With GGA-PBEsol, we obtain for NaPb (No. 123) an average volume per atom of 27.3 Å³ per atom. In the lab, NaPb (I41/acd) shows a volume of 31.04 Å³/atom (diffraction). With GLLB-SC, we obtain for BaTiO₃ (No. 6) ((001) in-plane biaxial strain of +1.5%) a calculated direct band gap of 3.949 eV. In experiments on unstrained BaTiO3 (tetragonal, P4mm), the smallest direct gap is 3.05 eV (single crystal, 298 K, from k^2 extrapolation, optical absorption edge). Calculations on In₂GeSiO₇ (No. 8) ((100) plane strained biaxially by +1.5%, remaining dimensions unchanged) with GGA-PBE yield an elastic strain energy of 5.203 meV atom⁻¹ and a mean biaxial stress (tension positive) of 4.191 GPa. Calculations on GaAlO₃ (No. 8) (under 10 GPa pressure) with PBE0@PBE yield a calculated energy band gap of 5.87 eV. Measurements on GaAlO3 (alloy, R-3c) find a band gap of 6.45 eV (film, XPS energy-loss onset). Calculations on InBSbAs (No. 160) with PET-MAD-S 1.6 (machine-learned potential) yield an average volume per atom of 22.3 Å³ per atom. Calculations on Ti₂Cr₂AlN₃ (No. 186) ((0001) in-plane biaxial strain of -3%) with optB88-vdW (remark: doubtful: a reported test of magnetic order or of stability may not show what is said of it) yield a spin polarization near the Fermi level of 28.64 % and a largest single-site spin moment (m_max) of 2.219 Bohr magnetons. With rev-vdW-DF2, we obtain for MnTiO2Br2 (Pmm2) an average volume per atom of 18.7 Å³ per atom. Calculations on ZrV3O8 (P-4m2) with GGA-PBE yield an average volume per atom of 11.9 Å³ per atom. Calculations on LiCu₂Zn (No. 123) with optB86b-vdW yield a calculated energy band gap of 0.00 eV. With GGA-PBEsol, we obtain for VTaO₄ (No. 36) (lattice parameters set to ScTaO₄ values) an average nearest-neighbor distance of 1.896 Å and a mean V-site bond distance (CN = 7) of 2.279 Å. Calculations on SrPbPBr (No. 25) with r²SCAN yield a calculated direct band gap of 1.384 eV. With PW91, we obtain for Sc2GaAlO6 (P-6m2) (-2.4% biaxial strain in the (0001) plane) an average volume per atom of 10.7 Å³ per atom. Calculations on Hf₃Ta₂NbC₆ (No. 12) ((001) in-plane biaxial strain of -1%) with GGA-PBE yield an average volume per atom of 11.7 Å³ per atom. Calculations on MnP-type FeAs with r²SCAN (remark: doubtful) yield an average DOS within approximately ±0.2 eV of the Fermi level of 0.090 states/eV per atom. Calculations on CsCl-type CsI with r2SCAN+D3(BJ) yield an average volume per atom of 47.7 Å³ per atom. As measured, it has a volume of 47.62 Å³/atom (diffraction). With GGA-PBE, we obtain for YBa2TaO6 (P4/mmm) (at 12 GPa) an a-axis lattice constant of 4.159 Å, a c-axis lattice parameter of 8.330 Å, a mass density of 7.382 g/cm3, an average nearest-neighbor distance of 2.184 Å and a mean Ba-site bond distance (CN = 12) of 2.949 Å. Calculations on AlGa₅N₆ (No. 187) with PBE+D3(BJ) yield a mass density of 4.863 g/cm3, an average nearest-neighbor distance of 1.851 Å, an a-axis lattice constant of 3.207 Å and a mean Ga-site bond distance (CN = 3) of 1.851 Å. Calculations on wurtzite MnO (FM spin arrangement) with GGA-PBE yield a total magnetic moment per atom of 2.50 μ_B/atom. Calculations on a 2D form of NiO (+1.6% in-plane uniaxial strain perpendicular to the shortest lattice vector, other dimensions fixed) with GGA-PBE yield a total magnetic moment per atom of 0.60 μ_B/atom. With GGA-PBEsol, we obtain for NaAsF₆ (No. 225) a softest optical mode frequency at q = 0 (negative if unstable) of -42.11 1/cm, an average high-frequency dielectric constant of 1.743, a n_∞ (orientational average) of 1.320 and a refractive index difference n_e − n_o of 0.000. Calculations on ordered Zn₀.₅Hg₀.₅Se₀.₅Te₀.₅ (No. 160) with GGA-PBEsol yield a mass density of 6.921 g/cm3, an average nearest-neighbor distance of 2.593 Å, an a-axis lattice constant of 4.291 Å, a c-axis lattice parameter of 21.33 Å and a mean Zn-site bond distance (CN = 4) of 2.576 Å. Calculations on W₂Ni₃Co₃ (No. 38) with LDA yield an average volume per atom of 11.0 Å³ per atom. With revPBE, we obtain for NiZnO2 (Cm) (remark: not the ground state) a total magnetic moment per atom of 0.00 μ_B/atom. With GGA-PBEsol, we obtain for Na₂CoGaO₄ (No. 12) (+2.4% axial strain along [010] at fixed cross-section) (remark: without LO-TO splitting) a highest optical phonon frequency at Γ of 552 1/cm. With GGA-PBEsol, we obtain for PtIrGeSi (No. 99) an average DOS within approximately ±0.2 eV of the Fermi level of 0.387 states/eV per atom and a mean Fermi velocity ⟨v_F⟩ of 5.190 10⁵ m/s. With SevenNet-l3i5 (machine-learned potential), we obtain for HfSnSi₂O₈ (No. 119) ((110) in-plane biaxial strain of +2%) an average volume per atom of 11.2 Å³ per atom. Calculations on Pd₂In₃ (No. 164) (lattice parameters set to Ni₂In₃ values) with GGA-PBEsol yield an average DOS within approximately ±0.2 eV of the Fermi level of 0.264 states/eV per atom. Calculations on Li₂CuAlN₂ (No. 31) with PET-MAD-S 1.6 (machine-learned potential) yield a polycrystalline shear modulus in the Voigt-Reuss-Hill approximation of 76.22 GPa, a Hill-averaged Young's modulus of 189.3 GPa, a Poisson's ratio ν_H in the Hill approximation of 0.242, an aggregate compressional wave velocity V_P of 7.549 km s⁻¹, a transverse sound velocity v_t of the polycrystalline aggregate of 4.407 km s⁻¹ and an elastic Debye temperature θ_D of 691.0 K. Calculations on Ta₃WC₄ (No. 10) with LDA yield a mass density of 15.27 g/cm3 and an average nearest-neighbor distance of 2.187 Å. With r²SCAN, we obtain for LiNiP₂O₇ (No. 5) ((100) plane strained biaxially by +1.6%, remaining dimensions unchanged) an average nearest-neighbor distance of 1.608 Å, a d_min(Ni–first shell) of 1.909 Å and a maximum distance from Ni to its first-shell neighbors of 2.139 Å. With PET-OMat-S (machine-learned potential), we obtain for Au₃PdSn₄ (No. 10) (+1% axial strain in the [100] direction) an elastic strain energy of 0.588 meV atom⁻¹ and a uniaxial stress (+ tensile, − compressive) of 0.803 GPa. With MACE-MPA-0 (machine-learned potential), we obtain for IrPt3Si4 (I4mm) (remark: without LO-TO splitting) a highest optical phonon frequency at Γ of 360 1/cm.